DFT results

GGA-PBEsol run on Nb4CN2 (space group I4/mmm) finished: theoretical density = 8.195 g/cc, average nearest-neighbor distance ⟨d_NN⟩ = 2.138 Å, lattice parameter a = 4.388 Å, c = 8.663 Å, average distance from the Nb site to its first coordination shell = 2.178 Å
vdW-DF2 run on LiGa (space group Fd-3m), -3% biaxial strain in the (001) plane finished: mean atomic volume = 17.0 Å³ per atom; vs lab value: unstrained LiGa (Fd-3m): volume 14.67 Å³/atom (diffraction)
LDA run on Hf3VN4 (space group P4/mmm) (remark: doubtful) finished: maximum spin magnetic moment on a single atom = 0.108 Bohr magnetons
PBEsol+D3 run on Nowotny–Juza lithium zinc arsenide, at a pressure of 4 GPa finished: calculated E_g = 1.11 eV; vs lab value: LiZnAs (F-43m) at ambient pressure: band gap 1.5 eV (direct)
RPBE run on wurtzite silicon carbide finished: calculated minimum direct band gap = 3.964 eV; vs lab value: SiC (cubic, F-43m): smallest direct gap 6.0 eV (300 K)
GGA-PBEsol run on β-molybdenum diboride finished: mean atomic volume = 9.0 Å³ per atom; vs lab value: MoB2 (P6/mmm): volume 8.27 Å³/atom (diffraction)
r²SCAN run on yttrium hexaboride (space group Pm-3m), at a pressure of 10 GPa finished: electron-phonon coupling parameter = 0.764, electron mean free path (EMFP) at 300 K = 5.673 nm; vs lab value: YB6 (Pm-3m): electron–phonon coupling constant 1.01 (by the Allen–Dynes form of McMillan's formula, from the heat capacity's jump, on a single crystal)
GGA-PBEsol run on hexagonal titanium diboride, under biaxial strain of +2% in the (0001) plane finished: calculated E_g = 0.00 eV; vs lab value: unstrained TiB2 (P6/mmm): band gap 0 eV (a metal, no gap)
GGA-PBEsol run on w-BN (space group P63mc), at 6 GPa finished: lattice parameter a = 2.530 Å, c = 4.185 Å, theoretical density = 3.554 g/cc, average nearest-neighbor distance ⟨d_NN⟩ = 1.552 Å, distance from nitrogen to the closest atom in its first coordination shell = 1.552 Å, longest center-to-vertex distance in the N coordination polyhedron = 1.566 Å; vs lab value: BN (w-BN, P63mc) at ambient pressure: a = 2.55, c = 4.213 Å (298 K, X-ray structural analysis); BN (wurtzite, P63mc) at ambient pressure: density 3.49 g/cm³ (296 K)
GGA-PBEsol run on Hf2TiSi3 (hafnium titanium silicide) (space group P-3m1) finished: calculated E_g = 0.00 eV
PET-OMAD-S (machine-learned potential) run on NaAlSi (sodium aluminum silicide) (space group P4/nmm), at a pressure of 2 GPa (remark: without LO-TO splitting) finished: top zone-centre optical mode = 406 cm⁻¹
GGA-PBEsol run on kotulskite (palladium monotelluride) (space group P63/mmc), under biaxial strain of +0.75% in the (0001) plane finished: lattice strain perpendicular to the (0001) planes = -0.707 %
r²SCAN run on lutetium monosulfide (space group Fm-3m), cell parameters taken from LaS finished: bulk modulus = 18 GPa
r2SCAN+D3(BJ) run on NbRuRhAl intermetallic (space group P4mm) finished: mean atomic volume = 14.3 Å³ per atom
GGA-PBEsol run on BeZn3S4 (space group P-43m) finished: bulk modulus = 83 GPa
PET-OMAD-S (machine-learned potential) run on BaAl4 intermetallic (space group Fmmm) finished: mean atomic volume = 22.9 Å³ per atom
r²SCAN run on AgCuSn2 intermetallic (space group P-3m1) finished: Debye temperature from elastic constants = 230.7 K
GGA-PBEsol run on L12 Pt3Zn (space group Pm-3m) finished: formation energy from the elements = -0.32 eV/atom
PBE+rVV10L run on HfVNbN3 (hafnium vanadium niobium nitride) (space group I4mm) finished: mean density of states in a window of roughly ±0.2 eV centred on E_F = 0.546 states/eV per atom
GGA-PBEsol run on calcium hexaboride (space group Pm-3m), cell parameters taken from YB6 finished: calculated E_g = 0.00 eV; vs lab value: unstrained CaB6 (cubic hexaboride, Pm-3m): band gap 1.15 eV (single crystal, ARPES combined with RIXS and x-ray absorption)
GGA-PBEsol run on α-tantalum hemicarbide finished: mean density of states in a window of roughly ±0.2 eV centred on E_F = 0.242 states/eV per atom, mean Fermi velocity ⟨v_F⟩ = 4.075 10⁵ m/s, isotropic shear modulus μ (Hill approximation) = 149.7 GPa, VRH-averaged elastic modulus E = 379.7 GPa, second-order elastic constant C11 = 493.9 GPa, second-order elastic constant C12 = 169.7 GPa
GGA-PBEsol run on NaCl-type calcium telluride, at a pressure of 1.5 GPa finished: second-order elastic constant C44 = 18.83 GPa, Hill-averaged Poisson ratio = 0.253, longitudinal wave velocity of the polycrystalline aggregate = 4.247 km s⁻¹, shear sound speed (polycrystalline) = 2.441 km s⁻¹, Debye temperature from elastic constants = 259.5 K
LDA run on MoGe (space group P-6m2) finished: mean density of states in a window of roughly ±0.2 eV centred on E_F = 0.370 states/eV per atom, mean Fermi velocity ⟨v_F⟩ = 4.331 10⁵ m/s
RPBE run on tin triphosphide (space group R-3m) finished: mean atomic volume = 22.6 Å³ per atom; vs lab value: volume 20.65 Å³/atom (diffraction)